First-principles data

Task: estimate the DFT (PBEsol) result for Zn2CdMgO4 in P3m1, trigonal (uniaxial strain ε = +1.5% along [11-20]).
Answer: lattice parameter along the a axis 3.312 Å, c lattice constant 10.77 Å, calculated density 5.322 g/cm^3, mean NN distance 1.992 Å, shortest O–X distance (X in the first shell) 1.953 Å and largest O–ligand distance in the first coordination shell 2.219 Å

Q: What does DFT (PBE) give for NbBa2ScO6 in P4/mmm, tetragonal (under biaxial strain of +4.5% in the (001) plane)?
A: The strain energy per atom is 49.59 meV per atom and the average in-plane stress (tensile positive) is 11.31 GPa.

Task: estimate the PET-OMat-S (machine-learned potential) result for PdPt3GeSi3 in Pm, monoclinic.
Answer: V/N 15.7 Å^3/atom

When unstrained PbS0.5Se0.5 (alloy, Fm-3m) is measured, the band gap is 0.33 eV (300 K).
Q: What does RPBE give for Pb2SSe in R-3m, rhombohedral (+1.5% shear, axes [1-100] and [0001])?
A: The calculated band gap is 0.69 eV.